Q: What does DFT-HSE06 give for chalcopyrite CuBS2 (-1.6% isotropic strain within the (100) plane)?
A: The cell parameter along the c axis is 8.805 Å, the theoretical density is 4.138 g/cm³, the average distance from each atom to its closest neighbor is 2.014 Å, the shortest S nearest-neighbour distance is 1.922 Å, the distance from S to its farthest first-shell neighbor is 1.933 Å and the εzz (z normal to the (100) plane) is 1.590 %.
Measurements on unstrained CuBS2 (I-42d) find a = 5.044, c = 8.947 Å (powder X-ray diffraction).

Task: estimate the DFT-PBEsol result for hexagonal gadolinium oxide (-1.6% isotropic strain within the (11-20) plane).
Answer: cell parameter along the c axis 5.741 Å, theoretical density 8.815 g/cm³, average distance from each atom to its closest neighbor 2.284 Å, shortest Gd nearest-neighbour distance 2.226 Å, distance from Gd to its farthest first-shell neighbor 2.589 Å and εzz (z normal to the (11-20) plane) 1.647 %
When unstrained Gd2O3 (Ia-3) is measured, the density is 7.4 g/cm³ (298 K).

Task: estimate the DFT-PBEsol result for Li1 Na2 Sb1 Te4 (I-4, tetragonal) (remark: doubtful).
Answer: cell parameter along the c axis 8.276 Å

Q: What does DFT-r2SCAN give for the Mg-Ga compound MgGa (C2/m, monoclinic) (+1.6% uniaxial deformation along [001])?
A: The cell parameter along the c axis is 4.900 Å.

Q: What does DFT-r2SCAN give for the Ru-Co-Ni-Al compound Ru2CoNiAl4 (P4mm, tetragonal) (remark: doubtful: the cells may be in different spin or electronic states, so their differences needn't come from the stated change)?
A: The cell parameter along the c axis is 11.52 Å.

Q: What does DFT-HSE06 give for Hg2Cd3Te5 (mercury cadmium telluride) (R3m, rhombohedral) (+2% isotropic strain within the (11-20) plane)?
A: The cell parameter along the c axis is 57.93 Å, the theoretical density is 6.318 g/cm³, the average distance from each atom to its closest neighbor is 2.856 Å, the shortest Cd nearest-neighbour distance is 2.854 Å, the distance from Cd to its farthest first-shell neighbor is 2.881 Å and the εzz (z normal to the (11-20) plane) is -1.617 %.

Task: estimate the DFT-PBEsol result for Pt3 S1 Se1 Tl2 (R3m, rhombohedral) (remark: doubtful).
Answer: cell parameter along the c axis 14.40 Å

Task: estimate the DFT-HSE06 result for Ge7 Si3 (I-4m2, tetragonal) (+1.6% uniaxial deformation along [100]).
Answer: cell parameter along the c axis 27.78 Å, theoretical density 4.448 g/cm³, average distance from each atom to its closest neighbor 2.421 Å, shortest Si nearest-neighbour distance 2.380 Å, distance from Si to its farthest first-shell neighbor 2.425 Å and mean transverse normal strain -0.305 %